According to DD-RSH-CAM, the V_S defect in Zn4P6N12S [I-43m] (remark: further charges may be stable) has a trap level E_t − E_v (+2/0) of 3.41 eV, a trap depth E_c − E_t (+2/0) of 3.44 eV, a trap level E_t − E_v (0/-2) of 5.19 eV and a trap depth E_c − E_t (0/-2) of 1.65 eV.
At the r2SCAN+rVV10 level, TaHSe2 [R3m] shows a calculated band gap E_g of 1.87 eV.
At the r2SCAN+rVV10 with HSE06 band edges level, interstitial H in Cu6NbVTe8 [P-42m] shows a zero-phonon energy for hole capture at a centre of charge -1 of 0.78 eV, a Franck-Condon shift d_FC for capture of a hole by a center of charge -1 of 0.16 eV, an average vibrational quantum for hole capture by a center of charge -1 of 18 meV, a S (Huang–Rhys, lower bound) for h⁺ capture at q = -1 of 8.7, a classical activation barrier to radiationless hole capture at a centre of charge -1 of 0.62 eV and a peak emission energy E_em for hole capture at charge -1 (if radiative) of 0.62 eV.
According to r2SCAN+rVV10, the (100) surface of CaMnSb2 [P4/nmm] (ending in CaMnSb2 over CaMnSb2) has a directionally averaged tensile surface stress of 0.2 N/m.
At the DFT-r2SCAN level, the Er5Au2Sb(101) surface [I4/mcm] (half a layer of Er termination above Er and Au) shows a directionally averaged tensile surface stress of 0.4 N/m.
According to DFT-r2SCAN, the ZnO(21-30) surface [P6_3mc] (ZnO termination above Zn2O2) has a surface energy γ of 1.20 J m-2.
According to DFT-HSE06, the Y_Zr–V_O pair in ordered Hf0.5Zr0.5O2 [Pc] (alloy with ordered site occupancy) has a metastable trap level E_t − E_v (-1/-2) of 5.33 eV, a metastable trap depth E_c − E_t (-1/-2) of 0.25 eV, a metastable trap level E_t − E_v (-2/-3) of 5.22 eV and a metastable trap depth E_c − E_t (-2/-3) of 0.36 eV.
At the r2SCAN+rVV10 level, epsilon-InSe [P-6m2] shows a calculated E_g (direct) of 0.80 eV. Experimentally, InSe (P-6m2) has a band gap of 1.31 eV (4 K, near-band-edge photoluminescence peak).
At the r2SCAN+rVV10 level, C3H4KN7O [P2_1] shows an E_exf of 49.3 meV/Å², a layer exfoliation energy (ΔE_exf) of 69 meV per atom, an exfoliation energy without layer relaxation of 65.9 meV/Å², a depth of the monolayer valence band maximum below the vacuum level of 6.27 eV and an electron affinity of an isolated layer of 1.97 eV.
At the r2SCAN+rVV10 level, a (001) slab of pentahydroborite (CaB2O(OH)6·2H2O) (H termination above OH) shows a surface energy γ of 0.46 J m-2.
According to r2SCAN+rVV10, a (210) slab of maslovite (BiPtTe) (half a layer of Pt termination above BiTe) has a surface energy γ of 0.72 J m-2.
According to r2SCAN with HSE06 band edges, the V_Mo defect in LiInMo3O8 [P3m1] (Δμ at the growth limit of lowest defect ΔH_f) has an energy of formation for net charge +2 with the electron chemical potential at the VBM of 0.29 eV, an energy of formation for net charge +1 with the electron chemical potential at the VBM of 1.06 eV, an energy of formation for net charge 0 with the electron chemical potential at the VBM of 2.09 eV, an energy of formation for net charge -1 with the electron chemical potential at the VBM of 3.67 eV and an energy of formation for net charge -2 with the electron chemical potential at the VBM of 5.58 eV.